Simulation summary

| compound | symmetry | case | method | remark | result | measured |
|---|---|---|---|---|---|---|
| Ti4Al3 | P6/mmm | -1% uniaxial strain along [11-20] | r2SCAN meta-GGA | - | N(E) within ~0.2 eV of EF 0.529 states/eV per atom; strain energy 1.334 meV/atom; uniaxial stress (tension positive) -2.640 GPa | - |
| CrGaBr2F | P4/mmm | no spin | DFT-LDA | - | N(E) within ~0.4 eV of EF 1.391 states/eV per atom | - |
| zirconium selenide ZrSe2 | P4/nmm | fixed PuSe2 cell | DFT (PBEsol) | - | mean distance to the closest neighbouring atom 2.887 angstrom; Zr-site bond length averaged over the 9 nearest neighbours 2.946 angstrom | - |
| Ag4CuAuNb2Te8 | I-4m2 | at p = 4.5 GPa | HSE06 hybrid DFT | - | ΔV/V0 -14.20 % | - |
| GaB5N3As3 | Cm | - | r2SCAN meta-GGA | - | E_f -0.27 eV atom⁻¹ | - |
| Cd3STe2 | Imm2 | - | PET-OMat-S (machine-learned potential) | - | average volume per atom 32.6 Å3/atom | - |
| tin selenide SnSe | P63mc | - | MACE-MPA-0 (machine-learned potential) | doubtful | average volume per atom 34.0 Å3/atom | SnSe (Fm-3m): volume 27.27 Å³/atom (diffraction) |
| intermetallic FeRu5Sn6 | C2/m | - | r2SCAN meta-GGA | - | average volume per atom 19.5 Å3/atom | - |